First-principles data

Q: What does PET-OMAD-S (machine-learned potential) give for WSn₃N₆ [Cmc2₁] (remark: without LO-TO splitting)?
A: The highest Γ-point phonon frequency is 914 cm⁻¹.

Task: estimate the r²SCAN result for scandium sesquisulfide (Sc₂S₃) [Fddd] (+0.8% uniaxial deformation along [001]).
Answer: harmonic mean of the directional hole effective masses 0.539 m_0, E_strained − E_unstrained 0.480 meV atom⁻¹ and uniaxial normal stress (compression negative) 0.889 GPa

Task: estimate the GGA-PBEsol result for AuIr₃Y₄ [P4/mmm] (pressure: 3 GPa) (remark: doubtful).
Answer: DOS within ~0.2 eV of EF 0.426 states/eV per atom

Q: What does GGA-PBEsol give for Co₄TaCa₂Si₃ [P-4m2]?
A: The DOS within ~0.2 eV of EF is 0.701 states/eV per atom, the G_Hill is 59.52 GPa, the Young's modulus (Voigt–Reuss–Hill average) is 155.5 GPa, the C11 is 196.2 GPa, the C12 is 117.4 GPa and the C13 is 98.37 GPa.

Q: What does PBEsol+U give for BiCu₂LaO₂Se₂ [P4mm]?
A: The atomic volume is 17.2 Å3/atom.

Q: What does GGA-PBEsol give for LaMnO3 [R-3] (remark: not the ground state)?
A: The DOS within ~0.2 eV of EF is 0.403 states/eV per atom, the spin polarisation near the Fermi level is 82.17 % and the maximum local spin moment is 3.938 Bohr magnetons.
In the lab, LaMnO3 (orthorhombic, Pnma) shows an ordered moment of 3.87 μB (for Mn).

Task: estimate the GGA-PBEsol result for Y2MgAl [P4/mmm].
Answer: calculated density 3.880 g/cm³, average distance from each atom to its closest neighbor 3.143 angstrom, unit cell dimension a 3.642 angstrom, length of lattice vector c 7.391 angstrom and ⟨dNN⟩ (Mg site, 8-fold coordination) 3.226 angstrom

Q: What does GGA-PBEsol give for PtGe₃S₄ [Pmmm]?
A: The calculated density is 6.380 g/cm³, the average distance from each atom to its closest neighbor is 2.553 angstrom, the unit cell dimension a is 3.698 angstrom, the unit-cell edge length b is 5.222 angstrom, the length of lattice vector c is 7.293 angstrom and the ⟨dNN⟩ (Pt site, 6-fold coordination) is 2.526 angstrom.

Q: What does HSE give for ErBaP₂O₈ [P-3m1]?
A: The harmonic mean of the directional hole effective masses is 2.391 m_0 and the maximum local spin moment is 3.424 Bohr magnetons.

Q: What does GFN1-xTB (tight binding) give for lead(II) telluride (PbTe) [P6₃/mmc] (+2% uniaxial deformation along [0001])?
A: The atomic volume is 30.1 Å3/atom.
Experiment gives unstrained PbTe (Fm-3m) a volume of 29.18 Å³/atom (diffraction).

Task: estimate the r²SCAN result for CuRb₂Po₂ [Ibam].
Answer: atomic volume 40.4 Å3/atom

Q: What does TASK give for TlAuI₄ [C2/m]?
A: The theoretical minimum direct band gap is 1.039 eV.